Calculated properties

When Pb2SnS3 in Amm2 is calculated with PBEsol, the mean atomic volume is 24.3 Å³ per atom.
When FeNi3Si2 in P-6m2 is calculated with r²SCAN, the mean atomic volume is 10.8 Å³ per atom.
When MoSeTe in P63mc is calculated with rev-vdW-DF2, the mean atomic volume is 22.8 Å³ per atom.
We ran PBEsol on Ga2AlN3 in Cm and found that its mean atomic volume is 11.1 Å³ per atom.
When Ag3AsO4 in R3c (uniaxial strain ε = +1% along [11-20]) is calculated with PBEsol, the mean atomic volume is 14.2 Å³ per atom. Measurements on unstrained Ag3AsO4 (P-43n) find a volume of 14.31 Å³/atom (diffraction).
When VMo2NbO8 in P2/m is calculated with PET-OMAD-S (machine-learned potential), the mean atomic volume is 10.7 Å³ per atom.
When Ca2Ir2Al in Immm (uniaxial strain ε = +1.5% along [001]) is calculated with PBEsol, the mean atomic volume is 20.3 Å³ per atom.
We ran HSE06 on chalcopyrite AgGaTe2 (pressure: 2 GPa) and found that its mean atomic volume is 29.6 Å³ per atom. In experiments on AgGaTe2 (I-42d) at ambient pressure, the volume is 29.51 Å³/atom (diffraction).
When Ru4CoNi3 in Imm2 (pressure: 5 GPa) is calculated with PET-OMat-S (machine-learned potential), the mean atomic volume is 12.2 Å³ per atom.
We ran LDA on ordered PbS0.25Se0.5Te0.25 in R3m and found that its mean atomic volume is 28.1 Å³ per atom.
When Ag3AsS4 in Pmn21 (at 2 GPa) is calculated with HSE06, the mean atomic volume is 22.1 Å³ per atom. Experiment gives Ag3AsS4 (Pmn21) at ambient pressure a volume of 22.33 Å³/atom (diffraction).
When FeAgO4 in I-4 is calculated with HSE06, the mean atomic volume is 15.0 Å³ per atom.
When TiRh7 in Fm-3m (+2% (110) biaxial strain) is calculated with AM05, the mean atomic volume is 13.9 Å³ per atom.
We ran SevenNet-0 (machine-learned potential) on powellite (CaMoO4) (-1% (001) biaxial strain) and found that its mean atomic volume is 13.4 Å³ per atom. Measurements on unstrained CaMoO4 (I41/a) find a volume of 12.99 Å³/atom (298 K, diffraction).
When Cr2Mn3Al in P4/mmm (pressure: 10 GPa) is calculated with rMS-RPBEl, the mean atomic volume is 10.8 Å³ per atom.
When SrCu2O2 in I41/amd is calculated with vdW-DF-C09, the mean atomic volume is 14.3 Å³ per atom.
We ran r²SCAN on LiSbS2 in Pnma (pressure: 3 GPa) and found that its mean atomic volume is 20.7 Å³ per atom.
When Mg4Sn3 in Immm (pressure: 1.5 GPa) is calculated with PBEsol, the mean atomic volume is 22.4 Å³ per atom.
We ran r²SCAN+D3(BJ) on 1T-HfTe2 in P-3m1 (-2.4% biaxial strain in the (0001) plane) and found that its mean atomic volume is 29.6 Å³ per atom.
When ordered Ta0.375Nb0.625N in P-6m2 (P-6m2 ordering, 19% unlike pairs) is calculated with r²SCAN, the mean atomic volume is 10.8 Å³ per atom.
When GaAl4N2P3 in I-4m2 (+0.5% uniaxial strain along [001]) is calculated with r²SCAN, the mean atomic volume is 15.7 Å³ per atom.
We ran MACE-MPA-0 (machine-learned potential) on Nb15Cr in Cmmm and found that its mean atomic volume is 17.8 Å³ per atom.
When Lu3ScSb4 in Pm-3m (uniaxial strain ε = -1.5% along [111]) is calculated with r²SCAN, the mean atomic volume is 27.3 Å³ per atom.
We ran EAM (force field) on CoNi5Cu4 in P4/mmm and found that its mean atomic volume is 11.3 Å³ per atom.
When MoFe5 in P-62m is calculated with EAM (force field), the mean atomic volume is 12.3 Å³ per atom.
We ran HSE06+D3 on Bi3SbSe2Te4 in Pm and found that its mean atomic volume is 32.1 Å³ per atom.
We ran r²SCAN on Ti2MoGe2Si4 in C222 (+1.5% (100) biaxial strain) and found that its mean atomic volume is 14.7 Å³ per atom.
We ran PBEsol on CoLa2C2 in I4/mmm and found that its mean atomic volume is 17.9 Å³ per atom.
We ran PET-OMAD-S (machine-learned potential) on ordered W0.5Mo0.5O3 in P4/mmm and found that its mean atomic volume is 13.7 Å³ per atom.
When C6Cl6 in P21/c is calculated with r²SCAN+D3(BJ), the mean atomic volume is 18.3 Å³ per atom.
We ran Stillinger-Weber (force field) on ordered Zn0.5Hg0.5S0.25Te0.75 in P3m1 and found that its mean atomic volume is 28.7 Å³ per atom.
We ran SevenNet-0 (machine-learned potential) on Ta8Nb2Pd in C2/m (uniaxial strain ε = +0.8% along [010]) and found that its mean atomic volume is 18.0 Å³ per atom.